When Cd2SnO4 (Pbam) is calculated with HSE, the theoretical bandgap is 2.09 eV. When Mg4TeSe3 (R3m, no. 160) is calculated with DD-r2SCANH with spin-orbit coupling, the theoretical bandgap is 3.02 eV. We ran DD-RSH-CAM with spin-orbit coupling on BaBiZnF7 (P21/c, no. 14) and found that its theoretical bandgap is 8.23 eV. When SrCu4As2 (R-3m, no. 166) is calculated with rev-vdW-DF2, the theoretical bandgap is 0.00 eV. We ran r²SCAN on LuScN2 (R-3m, no. 166) and found that its theoretical bandgap is 0.20 eV. When gamma-Mg2GeO4 is calculated with DD-r2SCANH with spin-orbit coupling, the theoretical bandgap is 7.05 eV. As measured, Mg2GeO4 (spinel, Fd-3m) has an optical gap of 5.1 eV (film, spectroscopic ellipsometry). We ran r2SCAN+rVV10 on BiRhSe (P213, no. 198) and found that its theoretical bandgap is 0.45 eV. When Bi2O2BrCl (P4mm, no. 99) is calculated with DD-r2SCANH with spin-orbit coupling, the theoretical bandgap is 3.39 eV. When Zn3BeTe4 (P-43m, no. 215) is calculated with G0W0 with spin-orbit coupling, the theoretical bandgap is 2.88 eV. When RbIO2F2 (Pca21, no. 29) is calculated with HSE, the theoretical bandgap is 5.56 eV. When chalcopyrite MgSnAs2 is calculated with r2SCANh, the theoretical bandgap is 1.45 eV. We ran HSE on CaWO4 (I41/a, no. 88) and found that its theoretical bandgap is 5.71 eV. We ran r2SCAN+rVV10 on LiLa(CO3)2 (C2/c, no. 15) and found that its theoretical bandgap is 5.14 eV. When Sn2BiTe (R-3m, no. 166) is calculated with r2SCAN+rVV10, the theoretical bandgap is 0.00 eV. We ran HSE on 2H-WTe2 (P63/mmc) and found that its theoretical bandgap is 1.24 eV. When WTe2 (6-layer polytype, Pmn21) is measured, the band gap is 0.03 eV (film, doped, 2 layers, 10 K, ARPES). We ran HSE on alumotantite (AlTaO4) and found that its theoretical bandgap is 5.01 eV.